{"compound": "rock-salt LaS", "space_group": "Fm-3m, #225", "observed": "formation enthalpy -455 kJ/mol (298 K, thermochemical tables)", "method": "MACE-MPA-0 (machine-learned potential)", "E_form [eV per atom]": -2.18}